DFT results

- CuAlSiSe4 (space group I-4), -3% biaxial strain in the (001) plane: PET-OMat-S (machine-learned potential) volume 22.5 Å3/atom
- Mg₅ZnO₆ (space group Cmmm), at 2.5 GPa: optB88-vdW directional harmonic mean hole mass ⟨1/mh*⟩⁻¹ 0.846 m_0
- TaW4 (space group C2/m), +1.2% biaxial strain in the (001) plane: PET-OMat-S (machine-learned potential) strain energy 6.007 meV/atom, mean in-plane stress (negative in compression) 4.886 GPa
- simple cubic elemental antimony: PBE volume 30.1 Å3/atom; vs observed: volume 31.55 Å³/atom (diffraction)
- ZrNCl (space group R-3m), -4.5% biaxial strain in the (0001) plane, other dimensions held: LDA calculated bandgap energy 1.72 eV; vs observed: unstrained ZrNCl (R-3m): band gap 2.5 eV
- SnGeSe₂ (space group Pmc2₁), -0.75% biaxial strain in the (001) plane: rev-vdW-DF2 directional harmonic mean hole mass ⟨1/mh*⟩⁻¹ 0.323 m_0, strain energy 0.867 meV/atom, mean in-plane stress (negative in compression) -0.666 GPa
- gallium orthoniobate (space group C2/m), +0.75% biaxial strain in the (010) plane: PBEsol calculated bandgap energy 3.58 eV
- Pb₂SeS (space group P4̄m2): PBEsol E_f -0.28 eV atom⁻¹
- B4 magnesium selenide: HSEsol calculated bandgap energy 3.53 eV; vs observed: MgSe (zinc blende, F-43m): band gap 4.05 eV (300 K)
- BaPbTi₂O₆ (space group Amm2): r2SCAN calculated Eg^dir 2.844 eV
- Rb₆Co₂O₅ (space group P4₂/mnm): PBE+U total magnetic moment per atom 0.00 μB per atom
- trigonal Te (space group P3221), -1% uniaxial strain along [1-100]: SevenNet-0+D3(BJ) (machine-learned potential) (remark: doubtful: this method may have relaxed the cell to another structure than the given one) volume 31.0 Å3/atom; vs observed: unstrained Te (P3221): volume 33.77 Å³/atom (diffraction)
- Sc4In3YN8 (space group Pm): HSE06 calculated bandgap energy 2.04 eV
- Na3ScF2Cl4 (space group I4/mmm): r2SCAN (remark: doubtful) directional harmonic mean hole mass ⟨1/mh*⟩⁻¹ 3.343 m_0
- GaInAsSb (space group R3m): LDA (remark: without LO-TO splitting) highest Γ-point phonon frequency 246 cm-1
- CoNiO2 (space group R-3m), +1.5% uniaxial strain along [0001]: PBEsol volume 8.8 Å3/atom
- RuCoSnAl (space group P4mm), -1% biaxial strain in the (001) plane: PBEsol volume 13.7 Å3/atom
- Ag₅PdSn₂ (space group Pmm2): LDA E_f -0.11 eV atom⁻¹
- InAlAsSb (space group P3m1): rSCAN calculated bandgap energy 0.34 eV
- TaNb₂W₃ (space group P1): PBEsol E_f -0.08 eV atom⁻¹
- SrSc2ZrO6 (space group R32): r2SCAN electron band mass 0.76 m_0
- InScSTe₂, free-standing 2D crystal, -1% biaxial strain in its plane: PBEsol strain energy 2.211 meV/atom, mean in-plane 2D stress (positive = tensile) -1.119 N/m
- body-centered tetragonal carbon: GFN1-xTB (tight binding) c44 432.9 GPa, VRH Poisson's ratio 0.162, Vickers hardness predicted by an empirical model 64.89 GPa, polycrystalline longitudinal elastic wave velocity vl 17.70 km s⁻¹, aggregate shear-wave velocity VS 11.23 km s⁻¹, ΘD (elastic) 2040 K; vs observed: C (diamond, 3-layer polytype, Fd-3m): Debye temperature 1860 K (calorimetric, fitted where Cm = half of 3R); C (diamond, Fd-3m): Poisson's ratio 0.07 (298 K), Vickers hardness 10000 kgf/mm² (natural), longitudinal speed of sound 18.2 km/s (298 K), transverse speed of sound 12.8 km/s
- ThCr2Si2-type YIr₂Si₂: PBE density of states N(E) averaged over approximately EF ± 0.2 eV 0.346 states/eV per atom
- Y₂HfGeO₇ (space group Cm): SevenNet-0 (machine-learned potential) E_f -3.10 eV atom⁻¹
- Tl₆NbAsSe₈ (space group P4̄3m): GLLB-SC directional harmonic mean hole mass ⟨1/mh*⟩⁻¹ 1.198 m_0
- V₂Sn₃S₈Se₂ (space group P3m1), +1.5% biaxial strain in the (0001) plane: PBE+D3(BJ) total magnetic moment per atom 0.14 μB per atom
- Mn₆FeNi₇ (space group P4/mmm), -4.5% biaxial strain in the (001) plane, other dimensions held: PBE (remark: doubtful) strain energy 53.93 meV/atom
- WMo₃Se₈ (space group P6̄m2): GFN1-xTB (tight binding) (remark: doubtful: it relaxed to a cell whose proportions differ from the given one's by over 8%) electron band mass 0.99 m_0
- bcc Fe (space group Im-3m): PBE calculated density 8.120 g cm⁻³, mean nearest-neighbour (NN) spacing 2.457 Å, a 2.837 Å, average distance from the Fe site to its 8 nearest neighbors 2.457 Å; vs observed: density 7.874 g/cm³ (bcc, 293 K), a = 2.867 Å (bcc, 298 K, X-ray diffraction)
- LaLi₂In (space group Fm3̄m): PBEsol (remark: without LO-TO splitting) highest Γ-point phonon frequency 320 cm-1
- VGeSi (space group F222): PBEsol E_f -0.36 eV atom⁻¹